First-principles data

| Crystal | Space group | System | Method | Remark | Result | experiment |
|---|---|---|---|---|---|---|
| stannite CZGeS | I-42m | - | revM06 | doubtful: it includes the strain energy of another functional's geometry | energy relative to the I-4 order 6.435 meV/atom | - |
| Ag2O4U | I4/mmm | - | r2SCAN meta-GGA | - | calculated band gap 1.42 eV | - |
| Co2NbTa3W2 | Pmm2 | on the lattice of Ta3NbW2Ru2 | optB88-vdW | - | calculated band gap 0.00 eV | - |
| CrFe2Rh | I4/mmm | - | DFT (PBEsol) | doubtful | density of states within about 0.2 eV of the Fermi level 1.254 states/eV per atom; mean Fermi velocity 2.683 10⁵ m/s; spin polarisation near the Fermi level -3.14 %; shear modulus (Hill average) 114.8 GPa; Young's modulus (Hill average) 264.4 GPa; elastic constant C11 204.6 GPa | - |
| chrysene (C18H12) | - | at 1.5 GPa | HSE06+D3 | - | calculated band gap 3.03 eV | C18H12 (C2/c) at ambient pressure: optical gap 3.3 eV (20 K, transmission EELS) |
| Cu2Se2TeTi | Imm2 | +1.5% biaxial strain in the (001) plane | HSE06 hybrid DFT | - | calculated band gap 1.19 eV | - |
| Ge2NSc4 | I4/mmm | - | r2SCAN meta-GGA | - | density of states within about 0.2 eV of the Fermi level 0.836 states/eV per atom | - |
| NiGaSi2O6 | R3 | R3 order with 46% unlike pairs | r2SCAN meta-GGA | - | volume 9.3 Å³/atom | - |
| CuZr | R-3m | - | r2SCAN meta-GGA | - | density of states within about 0.2 eV of the Fermi level 1.016 states/eV per atom; mean Fermi velocity 4.122 10⁵ m/s | - |
| Al2As5BGa2 | R3m | -1.2% uniaxial strain along [0001] | GFN1-xTB (tight binding) | - | volume 20.7 Å³/atom | - |
| NpSeO5 | - | sheet | r2SCAN meta-GGA | - | formation energy -2.02 eV/atom | - |
| SrCaIrAuIn4 | P1 | -1% biaxial strain in the (001) plane | HSE12 | - | density of states within about 0.4 eV of the Fermi level 0.350 states/eV per atom | - |
| In2GaAlO6 | Cm | +1% biaxial strain in the (010) plane | mBJ | - | calculated smallest direct gap 3.792 eV | - |
| Ag2NaSe2Tl | P-3m1 | - | DFT (PBEsol) | - | shear modulus (Hill average) 15.04 GPa; Young's modulus (Hill average) 39.82 GPa; elastic constant C11 91.34 GPa; elastic constant C12 57.15 GPa; elastic constant C13 23.44 GPa; elastic constant C33 29.28 GPa | - |
| Mo2NbPtSe8 | P2/m | at 2 GPa | GFN1-xTB (tight binding) | doubtful: it relaxed to a cell whose proportions differ from the given one's by over 8% | volume 18.6 Å³/atom | - |
| BrFeN3O3 | P63mc | at 3 GPa | vdW-DF-C09 | doubtful | electron effective mass 4.71 m_e | - |
| F6GaSc | R-3 | - | r2SCAN meta-GGA | - | volume 13.3 Å³/atom | - |
| NbSTe | F-43m | - | HSE06 hybrid DFT | - | calculated band gap 0.00 eV | - |
| C4H5NO3 | P212121 | at 1 GPa | HSE06+D3 | - | calculated smallest direct gap 5.808 eV | - |
| CoMn2Si3 | Cmmm | +4.5% uniaxial strain along [100] | DFT (PBEsol) | - | magnetic moment 0.00 μB/atom | - |
| InAlP2 | P-4m2 | - | r2SCAN+D3(BJ) | - | volume 22.6 Å³/atom | - |
| zinc monoselenide (ZnSe) | P42/mnm | +0.75% biaxial strain in the (100) plane | HSE06 hybrid DFT | - | calculated smallest direct gap 2.398 eV; hole mass (harmonic mean over directions) 0.412 m_e; energy relative to the unstrained cell 0.719 meV/atom; mean in-plane stress, positive in tension 0.679 GPa | unstrained ZnSe (F-43m): band gap 2.7 eV (bulk); unstrained ZnSe (phase not stated): hole mass 0.6 m_e (300 K, zincblende and wurtzite not distinguished) |
| Cd3MgS3Se | P4/mmm | - | DFT (PBEsol) | - | reflectance at 589 nm 29.60 %; refractive index at 589 nm 3.380; extinction coefficient at 589 nm 0.148; refractive index at 193 nm 1.619; extinction coefficient at 193 nm 1.954 | - |
| AcInOS2 | P4/nmm | - | RS-DDH | - | calculated band gap 2.75 eV | - |
| VTe2 | P63mc | at 1 GPa | DFT-LDA | - | density of states within about 0.2 eV of the Fermi level 0.933 states/eV per atom | - |
| LaNiPtSn2 | P4/nmm | - | PET-OMat-S (machine-learned potential) | - | formation energy -0.73 eV/atom | - |
| Al2LaPd4 | I4/mmm | - | DFT (PBEsol) | - | density of states within about 0.2 eV of the Fermi level 0.462 states/eV per atom | - |
| N5Ta2V3 | P-6m2 | - | SevenNet-l3i5 (machine-learned potential) | - | formation energy -0.95 eV/atom | - |
| NaBiS2 | I41/amd | - | DFT-LDA | - | energy relative to the R-3m structure 23.40 meV/atom | - |
| Hf3S4Se4Ti | P-3m1 | +1.5% biaxial strain in the (0001) plane, other dimensions held | vdW-DF-cx | doubtful: the gap is so narrow that the bands may be crossed or inverted | calculated band gap 0.10 eV | - |
| Mg2N4VZr | P2/m | - | MS-PBEl | - | density of states within about 0.2 eV of the Fermi level 0.368 states/eV per atom | - |
| palladium monosulfide (PdS) | P63/mmc | -2% biaxial strain in the (0001) plane | DFT (PBEsol) | - | volume 15.5 Å³/atom | unstrained PdS (P42/m): volume 17.07 Å³/atom (diffraction) |